Computed values

At the MACE-MPA-0 (a learned potential that was trained on PBE), at its own relaxed structure and not DFT's level, fluorite-type titanium hydride shows an average volume per atom of 7.1 Å³/atom. Experiment gives it a volume of 7.25 Å³/atom (diffraction).

At the PBE+D3 level, USi3 (space group Pm-3m) shows an average volume per atom of 15.7 Å³/atom. Experimentally, it has a volume of 16.44 Å³/atom (diffraction).

According to r2SCAN-L, B2 ruthenium aluminide (space group No. 221) has an average volume per atom of 13.4 Å³/atom. As measured, RuAl (Pm-3m) has a volume of 13.39 Å³/atom (diffraction).

At the r2SCAN+rVV10 level, euclase (BeAlSiO4(OH)) shows an average volume per atom of 8.6 Å³/atom. Measurements on BeAlSiO4(OH) (P21/c) find a volume of 8.67 Å³/atom (diffraction).

At the RPBE level, B2 YIr shows an average volume per atom of 20.6 Å³/atom. As measured, it has a volume of 19.65 Å³/atom (diffraction).

According to r2SCAN+D4, cubic iron germanide has an average volume per atom of 12.7 Å³/atom. In experiments on FeGe (P213), the volume is 12.89 Å³/atom (diffraction).

At the r2SCAN+D3 level, orthorhombic Bi2WO6 (bismuth tungstate) (space group No. 29) shows an average volume per atom of 13.5 Å³/atom. In the lab, it shows a volume of 13.53 Å³/atom (296 K, diffraction).

According to r2SCAN+D3, lacunar spinel GaMo4S8 (space group No. 216) has an average volume per atom of 17.7 Å³/atom. In experiments on GaMo4S8 (F-43m), the volume is 17.77 Å³/atom (diffraction).